Computed values

- WNiCu in Cmmm, #65: SG4 volume per atom 13 Å³ per atom
- Fe3Pt4Si in I4/mmm, #139: HSE06 calculated VBM–CBM gap 0.0 eV
- TiIrCu4 in F-43m: r2SCAN volume per atom 12 Å³ per atom
- Te2SeSO8 in Cm, #8, +0.5% uniaxial strain along [010]: MN15 calculated VBM–CBM gap 6.0 eV
- Cu3AsSe4 in I-42m, #121, +1% biaxial strain in the (110) plane: PBEsol density of states within about 0.2 eV of the Fermi energy 0.351 states/eV per atom, elastic strain energy 1.102 meV per atom, direction-averaged in-plane stress σip (positive for tension) 1.048 GPa
- NpSi3 in P4/mmm, #123: MACE-MPA-0 (machine-learned potential) formation enthalpy -0.3 eV atom⁻¹
- ordered Ga0.125Al0.875P0.25As0.75 in Pm, #6: GFN1-xTB (tight binding) volume per atom 22 Å³ per atom
- wolframite-type ZnWO4: WC volume per atom 11 Å³ per atom [experiment: volume = 11.03 Å³/atom (diffraction)]
- CsHTe in P2_1/m, #11: PBEsol orientationally averaged effective hole mass (harmonic average) 0.660 mₑ
- NaClF6 in R-3, #148: LDA orientationally averaged effective hole mass (harmonic average) 1.759 mₑ
- VW4S6Se4 in P3m1, #156: HISS calculated VBM–CBM gap 0.0 eV
- α-Ta5Si3 in I4/mcm, #140: BLYP+SOC density of states within about 0.4 eV of the Fermi energy 0.479 states/eV per atom
- Ti3Pt4Bi4 in I-42m, +1% biaxial strain in the (100) plane: PET-OMAD-S (machine-learned potential) elastic strain energy 1.610 meV per atom, direction-averaged in-plane stress σip (positive for tension) 1.164 GPa
- RbICl6 in R-3m, #166: revM11 onset energy of strong light absorption (abs. coeff. 10/μm) 6.875 eV, reflectance (589 nm) 8.480 %, refractive index at 589 nm 1.822, extinction coefficient κ (λ = 589 nm) 0.000, refractive index at 193 nm 2.422, extinction coefficient κ (λ = 193 nm) 0.000
- CsLaSn2O6 in P4/mmm, #123, -1.5% uniaxial strain along [001], other dimensions held: PBE0@PBE calculated smallest valence-to-conduction band gap at the same k-point 3.883 eV
- ordered Hg0.5Zn1.5SnO3 in P4mm, #99: rev-vdW-DF2 density of states within about 0.4 eV of the Fermi energy 0.207 states/eV per atom